DFT results

AlB2-type MgB2 by HSE06 => volume 9.5 Å³ per atom [observed: volume 9.68 Å³/atom (diffraction)]
LuTaS4 (space group P2/m) by BEEF-vdW => volume 24.4 Å³ per atom